compound & space group & system & functional & remark & result & observed \\
\hline
Zr2PdSi2 & Immm & +3% [010] uniaxial strain, lateral dimensions fixed & MS1 & - & D(E) averaged from about 0.2 eV below to about 0.2 eV above E_F 0.579 states/eV per atom; strain energy per atom 12.03 meV atom⁻¹; uniaxial stress (tension positive) 7.384 GPa & - \\
ordered Mg0.25Cd0.75Se & P21/m & lattice parameters set to MgCd3S4 values & HSE06 hybrid DFT & - & theoretical energy gap 0.71 eV & - \\
rhombohedral Lu6MoO12 & - & -2% strain applied along the [0001] axis & r2SCAN meta-GGA & doubtful & hole conductivity effective mass (directional harmonic mean) 2.124 m_0 & - \\
CdS & P3m1 & - & r2SCAN meta-GGA & - & heat of formation -0.80 eV/atom & CdS (P63mc): formation enthalpy = -144 kJ/mol (298 K) \\
ZnAl2O4 spinel & Fd-3m & - & HSE06 hybrid DFT & - & volume per atom 9.5 Å3/atom & volume = 9.46 Å³/atom (diffraction) \\
ordered Cs0.25K0.25Na0.5MgP & I4mm & - & r2SCAN meta-GGA & - & volume per atom 25.6 Å3/atom & - \\
Nb7Ru & Im-3m & +4.5% [001] uniaxial strain, lateral dimensions fixed & GFN1-xTB (tight binding) & - & strain energy per atom 19.09 meV atom⁻¹; uniaxial stress (tension positive) 6.792 GPa & - \\
LaNiBi2 & P4/nmm & on the lattice of LaNiSb2 & optB88-vdW & - & D(E) averaged from about 0.2 eV below to about 0.2 eV above E_F 0.668 states/eV per atom & - \\
Co4Ru5 & I4/mmm & -1% strain applied along the [110] axis & r2SCAN meta-GGA & - & mean transverse strain ε_trans 0.309 % & - \\
Hf3SnO8 & R-3m & under an applied pressure of 15 GPa & r2SCAN meta-GGA & - & lattice parameter along the a axis 3.489 Å; unit-cell parameter c 34.75 Å; ρ_calc 10.64 g/cc; nearest-neighbor distance averaged over all atoms 2.142 Å; ⟨d⟩ from the Sn site to its 8 NNs 2.155 Å & - \\
Ag7Ge & Fm-3m & -0.5% biaxial strain in the (001) plane & SOGGA & - & D(E) averaged from about 0.2 eV below to about 0.2 eV above E_F 0.270 states/eV per atom; strain energy per atom 0.215 meV atom⁻¹; direction-averaged in-plane stress σ_ip (positive for tension) -0.442 GPa & - \\
TiNiAl6 & C2/m & at 5 GPa & EAM (force field) & doubtful: it relaxed to a cell whose proportions differ from the given one's by over 8% & volume per atom 15.2 Å3/atom & - \\